How well do first-principles methods describe beta′-NbRu?

### Lattice constant a
| source | value | notes |
|---|---|---|
| DFT (r2SCAN) | 3.052 Å | calculated |
| DFT-PBEsol | 3.028 Å | calculated |
| DFT-PBE | 3.059 Å | calculated |
| measured | 3.106 Å | β' martensite, tetragonal, intermediate-temperature phase |

### Volume
| source | value | notes |
|---|---|---|
| DFT (r2SCAN) | 15.78 Å³/atom | calculated |
| r2SCAN+rVV10 | 15.68 Å³/atom | calculated |
| RPBE | 16.31 Å³/atom | calculated |
| DFT-PBE | 15.98 Å³/atom | calculated |
| DFT-PBEsol | 15.45 Å³/atom | calculated |
| PBE+SOC | 16.08 Å³/atom | calculated |
| WC | 15.54 Å³/atom | calculated |
| SevenNet-0 (machine-learned potential) | 16.17 Å³/atom | calculated |
| MACE-MPA-0 (machine-learned potential) | 16.02 Å³/atom | calculated |
| revPBE | 16.25 Å³/atom | calculated |
| SevenNet-l3i5 (machine-learned potential) | 16.16 Å³/atom | calculated |
| DFT (LDA) | 15.11 Å³/atom | calculated |
| PET-OMat-S (machine-learned potential) | 16.1 Å³/atom | calculated |
| optPBE-vdW | 16.07 Å³/atom | calculated |
| measured | 15.88 Å³/atom | diffraction |

### Lattice constant c
| source | value | notes |
|---|---|---|
| DFT-PBE | 3.414 Å | calculated |
| DFT-PBEsol | 3.367 Å | calculated |
| DFT (r2SCAN) | 3.387 Å | calculated |
| measured | 3.408 Å | diffraction |
| measured | 3.307 Å | β' martensite, tetragonal, intermediate-temperature phase |
| measured | 3.332 Å | β' martensite, tetragonal, intermediate-temperature phase |
| measured | 3.38 Å | diffraction |